DFT results

crystal; symmetry; system; theory; remark; result; experiment
GeSi2O6; C222, No. 21; -3% biaxial strain in the (001) plane; rigid-ion Morse (force field); -; "E(ε) − E(0) 11.27 meV/atom; average in-plane stress (σxx + σyy)/2 (tensile > 0) -4.083 GPa"; -
cubic lead titanate; -; -; DFT (PBEsol); -; hole effective mass mh* harmonically averaged over directions 0.410 m_0; -
CuAlNCl; R3m, No. 160; -; vdW-DF-cx; -; lowest Γ-point phonon frequency excluding acoustic modes (imaginary reported as negative) 48.55 cm-1; -
4H-silicon carbide; -; started as P63mc; DFT (PBEsol); -; E_f -0.28 eV/atom; formation enthalpy = -66.6 kJ/mol, or -0.345 eV/atom (4H)
GeSnO3; Amm2, No. 38; -; DFT (PBEsol); -; calculated Eg^dir 2.041 eV; -
K4Cl3Br; Pmmm, No. 47; -1.2% biaxial strain in the (010) plane; DFT-LDA; -; effective mass of electrons 0.35 m_0; -
wurtzite zinc oxide; -; -2% uniaxial strain along [1-100]; DFT-LDA; without LO-TO splitting; maximum zone-center phonon frequency (no LO-TO splitting) 559 cm-1; unstrained ZnO (P63mc): highest zone-centre phonon = 551.7 cm⁻¹ (single crystal, 10 K, inelastic neutron scattering)
In3Ga2AlAs6; P3m1, No. 156; -; DFT (PBEsol); -; "crystallographic density Dx 5.220 g cm⁻³; average nearest-neighbour interatomic distance 2.522 angstrom; lattice parameter along the a axis 4.144 angstrom; c 20.54 angstrom; mean distance d_avg of the 4 nearest atoms from the As site 2.549 angstrom"; -
SiGe; Imm2; -; DFT (PBEsol); -; compression modulus 82 GPa; -
Hf2P; P-62m, No. 189; -; AM05; doubtful: it includes the strain energy of another functional's geometry; E_f -1.02 eV/atom; -
Al2NP; Amm2, No. 38; -; HSEsol; -; calculated Eg^dir 0.475 eV; -
Tl3AsS3; R3m, No. 160; -2% biaxial strain in the (11-20) plane; HSE06@PBE; -; calculated Eg^dir 1.353 eV; -
Hf3TiVN5; Imm2, No. 44; +1% uniaxial strain along [010]; DFT (PBE); doubtful; calculated band gap 0.00 eV; -
PbSnSeTe; P4/mmm, No. 123; at 4 GPa; DFT-LDA; -; "lattice parameter along the a axis 4.260 angstrom; c 5.998 angstrom; crystallographic density Dx 8.123 g cm⁻³; average nearest-neighbour interatomic distance 2.999 angstrom; shortest bond length from Te to its first coordination sphere 2.999 angstrom; largest Te–ligand distance in the first coordination shell 3.012 angstrom"; -
LaNi2Si; R-3m, No. 166; -; r2SCAN meta-GGA; -; calculated band gap 0.00 eV; -
Ge2BiSbS5; Cm; -1.5% uniaxial strain along [001], other dimensions held; r2SCAN meta-GGA; -; "average nearest-neighbour interatomic distance 2.469 angstrom; shortest bond length from Ge to its first coordination sphere 2.352 angstrom; largest Ge–ligand distance in the first coordination shell 3.397 angstrom"; -